{"formula": "K2Nd3Te2Se2S", "sg": "R3m, rhombohedral", "xc": "r²SCAN+rVV10", "V/N [A^3/atom]": 31.1}
{"formula": "Cu3VTeS3", "sg": "R3m, rhombohedral", "xc": "r²SCAN", "density [g/cm³]": 4.64, "energy relative to competing phases [meV/atom]": -3, "atomisation energy per atom [eV per atom]": 4.05}
{"formula": "LaCuPO", "sg": "P4/nmm, tetragonal", "xc": "r²SCAN+rVV10", "net spin moment [μB per atom]": 0.00}
{"formula": "Ac2O2(O2)", "sg": "C2/m, monoclinic", "xc": "r²SCAN", "density [g/cm³]": 8.32, "energy relative to competing phases [meV/atom]": -83, "atomisation energy per atom [eV per atom]": 6.16}
{"formula": "wurtzite gallium(III) nitride", "case": "temperature: 500", "xc": "r²SCAN", "lattice thermal conductivity along the c axis at 500 K (BTE, r2SCAN) [W m⁻¹ K⁻¹]": 125.42}
{"formula": "Mo6OsGe", "sg": "Pm-3, cubic", "xc": "r²SCAN", "net spin moment [μB per atom]": 0.00}
{"formula": "MnTa2Si4N9", "sg": "P3m1, trigonal", "xc": "r²SCAN", "net spin moment [μB per atom]": 0.24}
{"formula": "ScTi2B6", "sg": "P6/mmm", "xc": "r²SCAN", "energy relative to competing phases [meV/atom]": 15, "atomisation energy per atom [eV per atom]": 6.63, "DOS at E_F [per eV per atom]": 0.20}
{"formula": "ScTaNbO2N3", "sg": "Cmc21, orthorhombic", "case": "gap: HSE06, wavelength: 238, period: 100, width: 30, height: 150", "xc": "Meep, on r²SCAN with the gap of HSE06", "wire-grid polarizer extinction ratio at 238 nm [dB]": 42.6, "wire-grid polarizer transmittance at 238 nm [%]": 40}
{"formula": "Ba3Ti3O6(BO3)2", "sg": "P31m", "xc": "r²SCAN", "V/N [A^3/atom]": 12.9, "measured": "Ba3Ti3O6(BO3)2 (P-62m): volume 13.03 Å³/atom (diffraction)"}
{"formula": "4H-InN", "sg": "P63mc", "xc": "r²SCAN", "V/N [A^3/atom]": 15.6}
{"formula": "Bi4O4I3Cl", "sg": "Amm2", "case": "(001) surface", "xc": "r²SCAN+rVV10", "surface formation energy [J m-2]": 0.13}
{"formula": "Mg4Zr7N11", "sg": "C2/m, monoclinic", "xc": "r²SCAN+rVV10", "photon-energy span of the optically clear window above the lowest-lying plasmon mode [eV]": 0.74, "width of the spectral range with hyperbolic behavior [eV]": 0.41, "C*_ab": 14, "lightness L*": 45, "a*": 6, "yellowness (b*)": -13}
{"formula": "chalcopyrite zinc tin phosphide", "sg": "I-42d, tetragonal", "case": "(110)-oriented surface", "xc": "r²SCAN", "valence band maximum below the vacuum level [eV]": 5.37, "measured": "ZnSnP2 (I-42d): ionisation energy 5.2 eV"}
{"formula": "K3V5O14 (potassium pentavanadate)", "sg": "P-1, triclinic", "xc": "r²SCAN+rVV10", "shear modulus [GPa]": 12, "modulus of elasticity [GPa]": 32}
{"formula": "Ba3Sc2O6", "sg": "I4/mmm, tetragonal", "xc": "r²SCAN", "V/N [A^3/atom]": 16.8}
{"formula": "NiWSe2Cl2", "sg": "P3m1", "xc": "r²SCAN+rVV10", "remark": "the magnetic order is undecided", "site magnetic moment (max.) [μ_B]": 1.57, "magnetisation μ_0M [T]": 0.19, "E(lowest non-FM order) − E(FM) [meV per magnetic atom]": 0.0}
{"formula": "Si2TeS", "sg": "P1, triclinic", "case": "temperature: 300", "xc": "Boltzmann equation in r²SCAN+rVV10", "average lattice thermal conductivity at 300 K from the Boltzmann transport equation with r2SCAN [W m⁻¹ K⁻¹]": 3.29, "r2SCAN BTE phonon thermal conductivity κ_ph in the direction of poorest heat conduction at 300 K [W m⁻¹ K⁻¹]": 0.82, "ratio of largest to smallest principal lattice thermal conductivity at 300 K from the phonon Boltzmann equation at the r²SCAN level": 6.37, "average phonon linewidth-to-frequency ratio at 300 K from the Boltzmann transport equation with r2SCAN [%]": 1.13, "fractional contribution of intermode tunnelling to κ_ph at T = 300 K from the phonon Boltzmann equation in r2SCAN [%]": 7.59}
{"formula": "Hf(CN2)2 (hafnium carbodiimide)", "sg": "Fddd, orthorhombic", "xc": "GGA-PBEsol", "V/N [A^3/atom]": 10.3}
{"formula": "Ti2NiB2", "sg": "Cmmm, orthorhombic", "xc": "PBEsol, at 300 K with vibrations", "PBEsol volume at 300 K including vibrational effects [A^3/atom]": 10.39}
{"formula": "CsGaP2", "sg": "P21, monoclinic", "xc": "r²SCAN", "energy relative to competing phases [meV/atom]": 14}
{"formula": "Co3AlSi5", "sg": "Imm2", "xc": "r²SCAN", "shear modulus [GPa]": 60, "modulus of elasticity [GPa]": 163}
{"formula": "Ba6CoSc2Ta3O18", "sg": "R-3m, rhombohedral", "case": "(10-14)-oriented surface, non-spin-polarized", "xc": "r²SCAN+rVV10", "valence band maximum below the vacuum level [eV]": 3.90}
{"formula": "K2Sn6Si2B19N19(PF6)F21", "sg": "P3, trigonal", "xc": "HSE", "formation energy from the elements [eV per atom]": -1.99}
{"formula": "Ge3SiTe6", "sg": "R3, rhombohedral", "xc": "r²SCAN+rVV10", "density [g/cm³]": 5.01, "energy relative to competing phases [meV/atom]": 26, "atomisation energy per atom [eV per atom]": 3.24}
{"formula": "NdO(OH)", "sg": "P21, monoclinic", "xc": "r²SCAN+rVV10", "shear modulus [GPa]": 45, "modulus of elasticity [GPa]": 117}
{"formula": "Ba6Sr4Mg2Ga2OsTa2W3O30", "sg": "P3m1, trigonal", "xc": "r²SCAN+U", "net spin moment [μB per atom]": 0.00}
{"formula": "K2NaAl3Sn15", "sg": "P1, triclinic", "xc": "HSE", "calculated bandgap [eV]": 0.82}
{"formula": "scheelite-type bismuth(III) arsenate", "xc": "r²SCAN+rVV10", "formation energy from the elements [eV per atom]": -1.49, "measured": "BiAsO4 (phase not stated): formation enthalpy -795.21 kJ/mol (298.15 K)"}
{"formula": "Cs4MgBi2", "sg": "R-3m, rhombohedral", "xc": "HSE06 with spin-orbit coupling", "calculated bandgap [eV]": 0.57}
{"formula": "LiAuSb", "sg": "P63/mmc, hexagonal", "xc": "GGA-PBEsol", "K_0 [GPa]": 70}
{"formula": "Rh3Ir5Sb8Se6S2", "sg": "P1", "xc": "r²SCAN", "shear modulus [GPa]": 86, "modulus of elasticity [GPa]": 212}